As measured, Ba3Al2Sn2 (Immm) has a volume of 35.41 Å³/atom (diffraction). With PET-OMat-S (machine-learned potential), we obtain for Ba₃Al₂Sn₂ (Immm) a volume of 36 Å³/atom. With PBEsol, we obtain for Mg2Zn3O5 (I-4m2) a volume of 12 Å³/atom.